Simulation summary

compound  symmetry  system  theory  remark  result  experiment
ZrSi2  Cmcm  -1% biaxial strain in the (001) plane  DFT-PBEsol  -  unit-cell parameter a 3.636 Å; b 14.42 Å; length of lattice vector c 3.680 Å; theoretical density 5.073 g/cc; nearest-neighbor distance averaged over all atoms 2.562 Å; minimum first-shell coordination distance d_min of Si 2.414 Å  ZrSi2 (Cmcm): a = 3.698, b = 14.761, c = 3.665 Å (X-ray powder diffraction, on the paper's own axes); unstrained ZrSi2 (C49, Cmcm): density = 4.9 g/cm³ (x-ray)
Al  Fm-3m  -  DFT-PBEsol  -  unit-cell parameter a 4.019 Å; theoretical density 2.761 g/cc; nearest-neighbor distance averaged over all atoms 2.842 Å  a = 4.05 Å, density = 2.7 g/cm³ (fcc)
ZrHf2SSe5  P3m1  -0.5% uniaxial strain along [0001]  r2SCAN+rVV10  -  unit-cell parameter a 3.745 Å; length of lattice vector c 18.34 Å; theoretical density 6.523 g/cc; nearest-neighbor distance averaged over all atoms 2.648 Å; minimum first-shell coordination distance d_min of Se 2.666 Å; longest Se–neighbour distance in the first coordination sphere 2.682 Å  -
Cs2LiSbCl6  I4/mmm  -  DFT-PBEsol  -  unit-cell parameter a 7.354 Å; length of lattice vector c 10.40 Å; theoretical density 3.586 g/cc; nearest-neighbor distance averaged over all atoms 2.793 Å  -
Ta2Nb2CN3  I4/mmm  at 10 GPa  DFT-r2SCAN  -  unit-cell parameter a 4.380 Å; length of lattice vector c 8.782 Å; theoretical density 11.86 g/cc; nearest-neighbor distance averaged over all atoms 2.173 Å; minimum first-shell coordination distance d_min of Ta 2.190 Å; longest Ta–neighbour distance in the first coordination sphere 2.195 Å  -
BaTaO3  Pm-3m  -  DFT-PBEsol  -  unit-cell parameter a 4.080 Å; theoretical density 8.952 g/cc; nearest-neighbor distance averaged over all atoms 2.209 Å  -
fergusonite LaNbO4  C2/c  +0.5% biaxial strain in the (010) plane  DFT-PBEsol  -  unit-cell parameter a 7.284 Å; b 11.38 Å; length of lattice vector c 5.184 Å; theoretical density 5.989 g/cc; nearest-neighbor distance averaged over all atoms 1.977 Å; minimum first-shell coordination distance d_min of Nb 1.856 Å  LaNbO4 (C2/c): a = 7.358, b = 11.538, c = 5.213 Å (single crystal, single-crystal X-ray diffraction, on the paper's own axes); unstrained LaNbO4 (monoclinic, C2/c): density = 5.906 g/cm³ (powder, X-ray density, XRD unit cell)
Bi3Se4Br  C2/m  -0.8% uniaxial strain along [010]  DFT-PBEsol  -  unit-cell parameter a 20.52 Å; b 4.025 Å; length of lattice vector c 11.97 Å; theoretical density 7.596 g/cc; nearest-neighbor distance averaged over all atoms 2.814 Å; minimum first-shell coordination distance d_min of Se 2.723 Å  -
Cr3Si-type Mo3Os  -  -  DFT-PBEsol  -  unit-cell parameter a 4.942 Å; theoretical density 13.15 g/cc; nearest-neighbor distance averaged over all atoms 2.544 Å; minimum first-shell coordination distance d_min of Os 2.763 Å; longest Os–neighbour distance in the first coordination sphere 2.763 Å  a = 4.968 Å, density = 13.1 g/cm³ (approximate)
Ge3Si7  R3m  +2% biaxial strain in the (0001) plane  DFT-PBEsol  -  unit-cell parameter a 3.967 Å; length of lattice vector c 47.22 Å; theoretical density 3.209 g/cc; nearest-neighbor distance averaged over all atoms 2.379 Å; minimum first-shell coordination distance d_min of Ge 2.401 Å; longest Ge–neighbour distance in the first coordination sphere 2.454 Å  -
Co3PdTe4  P2/m  -2.4% biaxial strain in the (100) plane  DFT-PBE  doubtful  unit-cell parameter a 5.553 Å; b 3.874 Å; length of lattice vector c 6.810 Å; theoretical density 8.997 g/cc; nearest-neighbor distance averaged over all atoms 2.590 Å; minimum first-shell coordination distance d_min of Pd 2.714 Å  -
LuBa2Cu3O6  P4/mmm  -2% biaxial strain in the (110) plane  DFT-r2SCAN  -  unit-cell parameter a 3.806 Å; length of lattice vector c 11.69 Å; theoretical density 7.222 g/cc; nearest-neighbor distance averaged over all atoms 2.047 Å; minimum first-shell coordination distance d_min of Cu 1.786 Å; longest Cu–neighbour distance in the first coordination sphere 1.911 Å  unstrained LuBa2Cu3O6 (P4/mmm): a = 3.84, c = 11.841 Å (diffraction)
ZnGeN2  R3m  -  DFT-PBEsol  -  unit-cell parameter a 3.183 Å; length of lattice vector c 15.76 Å; theoretical density 5.981 g/cc; nearest-neighbor distance averaged over all atoms 1.873 Å; minimum first-shell coordination distance d_min of Zn 1.959 Å; longest Zn–neighbour distance in the first coordination sphere 2.080 Å  -
ordered W0.5Mo0.5SSe  P3m1  -0.75% biaxial strain in the (0001) plane  PBE+D3(BJ)  -  unit-cell parameter a 3.188 Å; length of lattice vector c 12.46 Å; theoretical density 7.596 g/cc; nearest-neighbor distance averaged over all atoms 2.443 Å; minimum first-shell coordination distance d_min of Se 2.517 Å; longest Se–neighbour distance in the first coordination sphere 2.525 Å  -
Mn3Fe4Co  C2/m  -2% uniaxial strain along [100]  DFT-PBEsol  -  unit-cell parameter a 7.713 Å; b 5.609 Å; length of lattice vector c 5.536 Å; theoretical density 8.621 g/cc; nearest-neighbor distance averaged over all atoms 2.384 Å; minimum first-shell coordination distance d_min of Fe 2.384 Å  -
BaNi2PAs  I4mm  +0.5% biaxial strain in the (001) plane  DFT-PBEsol  -  unit-cell parameter a 3.981 Å; length of lattice vector c 11.81 Å; theoretical density 6.400 g/cc; nearest-neighbor distance averaged over all atoms 2.476 Å; minimum first-shell coordination distance d_min of Ni 2.227 Å; longest Ni–neighbour distance in the first coordination sphere 2.335 Å  -